Computed values

## ordered Ta0.5Nb0.5Co3 in Fm-3m, (110) plane strained biaxially by +1%
r²SCAN+rVV10 results
mean atomic volume: 12 A^3/atom

## MoTi3 in Cmcm
PET-OMAD-S (machine-learned potential) results
mean atomic volume: 16 A^3/atom

## Bi2La2NiPt in P-4m2
HISS+SOC results
mean atomic volume: 26 A^3/atom

## MnS2 in R-3m
rVV10 results
mean atomic volume: 19 A^3/atom
measured: MnS2 (Pa-3): volume 18.76 Å³/atom (diffraction)